formula, symmetry, case, functional, remark, result, lab value
TaSn3S2Se6, No. 156, -, N12, -, computed VBM–CBM gap 0.00 eV, -
C12H8O2S, C2/c, -, r²SCAN+D3(BJ), -, V/N 10.3 Å3/atom, "volume = 10.61 Å³/atom (173 K, diffraction)"
Li2CdSTe, P3m1, -, r²SCAN, -, V/N 22.5 Å3/atom, -
hexagonal SrNiO3, P63/mmc, at 3 GPa, r²SCAN, -, V/N 11.6 Å3/atom, -
ZrSe2, No. 166, -, vdW-DF3-opt2, -, ΔH_f -1.36 eV per atom, -
Sc3YSe3S3, No. 146, -, MACE-MPA-0 (machine-learned potential), -, elastic stiffness c44 33.96 GPa; Poisson's ratio (Voigt–Reuss–Hill average) 0.309; polycrystalline longitudinal elastic wave velocity v_l 5.188 km s⁻¹; shear sound speed (polycrystalline) 2.727 km s⁻¹; Debye temperature from elastic wave velocities 315.3 K, -
Hf2Mn3Fe, No. 166, -, GGA-PBEsol, -, ΔH_f -0.32 eV per atom, -
TiGa2, No. 65, -, r²SCAN, doubtful: it includes the strain energy of another functional's geometry, ΔH_f -0.49 eV per atom, -
AuCu5, Pmmn, -, GGA-PBEsol, -, ΔH_f -0.01 eV per atom, -
MgSnH6, No. 148, -, HSE06, -, V/N 10.9 Å3/atom, -
ScAl6GaN8, No. 156, -, GGA-PBEsol, -, B_0 190 GPa, -
Y3RuSn3Ge2, No. 189, -, HSE06, -, computed VBM–CBM gap 0.00 eV, -